SevenNet-0 (machine-learned potential) gives moganite (SiO2) in C2/c (-1.5% uniaxial strain along [100]) a volume of 14 A^3/atom. Measurements on unstrained SiO2 (C2/c) find a volume of 12.67 Å³/atom (298 K, diffraction).